Calculations on KO3Br (R3m) with GGA-PBEsol yield a formation energy of -0.74 eV per atom. In the lab, it shows a formation enthalpy of -360.2 kJ/mol (298.15 K, National Bureau of Standards evaluation of thermochemical measurements).
With r²SCAN, we obtain for the (112̄0) surface of wurtzite aluminum antimonide (6.5-Å-thick slab) a mean distance to the nearest neighbour of 2.653 Å, a distance between the film's outermost nuclei of 4.822 Å and a shortest distance between two atoms of 2.631 Å.
Calculations on the (11-20) surface of AuAlTe2 (P3m1) (6.6 Å film) with DFT-LDA yield an ionization potential of 5.19 eV.
With HSE03, we obtain for Sn₃Si₂GeO₁₂ (P2) a calculated band gap of 3.36 eV.
Calculations on HfMoCN (P3m1) with DFT-LDA yield a volume of 10.7 Å³ per atom.
With DFT-LDA, we obtain for the (010) surface of TiGeO₄ (Cmmm) (6.4-Å-thick slab) (remark: doubtful: it includes the strain energy of another functional's geometry) a surface energy of 1.03 J/m².
With GGA-PBE, we obtain for the (110) surface of Fe-Co-Pd compound Fe₂CoPd (P4/mmm) (3.9-Å-thick slab) (remark: doubtful) a spin polarisation near the Fermi level of -61.94 %.
Calculations on a 2D slab of In₃Ga₃SeS₂Te₃ with PBEsol+D3(BJ) (remark: doubtful: it includes the strain energy of another functional's geometry) yield an energy of mixing from InGaSeTe and InGaSTe as such sheets of -1.211 meV/atom.
Calculations on a neutral vacant nitrogen site (next to 2 Nb and 4 Ta) in TaNbN₂ (tantalum niobium nitride) (Pmma) (simulation box of 32 atoms) with GGA-PBE yield a mean outward shift of the defect site's first shell of neighbours of -0.010 Å and a largest shift of a host atom of 0.045 Å.
Calculations on LiGaSe2 (Cm) with HSEsol yield a calculated band gap of 0.82 eV. Experimentally, LiGaSe2 (Pna21) has a band gap of 3.66 eV (at 80 K, from the optical absorption edge, on a single crystal).
Calculations on the (100) surface of In₄GaSb₅ (indium gallium antimonide) (Imm2) (9.1-Å-thick slab) with MACE-MPA-0 (machine-learned potential) yield a surface energy of 0.39 J/m².
With GGA-PBEsol, we obtain for a neutral vacant germanium site in α-cristobalite germanium dioxide (P4₁2₁2) (simulation box of 24 atoms) a mean outward shift of the defect site's first shell of neighbours of -0.394 Å and a largest shift of a host atom of 0.727 Å.
With GGA-PBEsol, we obtain for CuAlSnO₄ (copper aluminum tin oxide) (Imma) a formation energy of -1.73 eV per atom.
Calculations on a 2D slab of Bi2Te3-type indium(III) telluride (number of layers: 1) with PBE+D3(BJ) yield a work function of 5.31 eV.
With revPBE, we obtain for the (11-20) surface of Ga2AsBi (R3m) (8.4 Å film) (remark: doubtful: it includes the strain energy of another functional's geometry) a surface energy of 0.20 J/m².
With GGA-PBE, we obtain for a neutral vacant beryllium site in BeMg₂S₂Se (P3m1) (simulation box of 24 atoms) (remark: doubtful: the moment doesn't fit the electron count, so bands are partly filled on this k-mesh) a net spin moment of the cell of 1.668 μB and a largest spin moment on one atom of 0.285 μB.